{"compound": "SrMgZnGa2", "space_group": "I-4m2", "method": "PBEsol", "formation energy [eV/atom]": -0.35}
{"compound": "Ba2ZnWO6", "space_group": "Fm-3m", "system": "+3.6% biaxial strain in the (110) plane, other dimensions held", "method": "r²SCAN+SOC", "energy relative to the unstrained cell [meV/atom]": 32.43, "mean in-plane stress, positive in tension [GPa]": 9.786}
{"compound": "Zr2Mo2C3Si", "space_group": "Imm2", "method": "PBEsol", "formation energy [eV/atom]": -0.13}
{"compound": "Ba2CaWO6", "space_group": "C2/m", "system": "-2% uniaxial strain along [001]", "method": "rev-vdW-DF2", "volume [Å³/atom]": 14.9, "measured": "unstrained Ba2CaWO6 (I4/m): volume = 14.76 Å³/atom (diffraction)"}
{"compound": "Zr2TiCu", "space_group": "P4/mmm", "system": "+3% biaxial strain in the (100) plane", "method": "PBEsol", "volume [Å³/atom]": 18.7}
{"compound": "Mo5Si", "space_group": "Cmmm", "method": "PET-OMat-S (machine-learned potential)", "volume [Å³/atom]": 15.2}
{"compound": "RhZnAl4", "space_group": "I41/amd", "method": "LDA", "volume [Å³/atom]": 16.5}
{"compound": "KB2SbO6", "space_group": "R-3", "method": "PBEsol", "lowest optical phonon at the zone centre (negative if imaginary) [cm⁻¹]": 114.6, "mean electronic relative permittivity": 2.979, "long-wavelength refractive index (mean over directions)": 1.726, "birefringence (extraordinary less ordinary index)": -0.230}
{"compound": "Mg4SnSiO8", "space_group": "I-4", "method": "rigid-ion Morse (force field)", "elastic constant C44 [GPa]": 43.03, "Poisson's ratio (Hill average)": 0.380}
{"compound": "In3Ga2As4P", "space_group": "Cm", "method": "MACE-MPA-0 (machine-learned potential)", "bulk modulus [GPa]": 58}
{"compound": "kesterite-type Li2CuPS4", "method": "HSE06", "remark": "doubtful", "mean electron effective mass [m_e]": 1.17}
{"compound": "Rb2Pt", "space_group": "Fm-3m", "method": "PBEsol", "formation energy [eV/atom]": 0.15}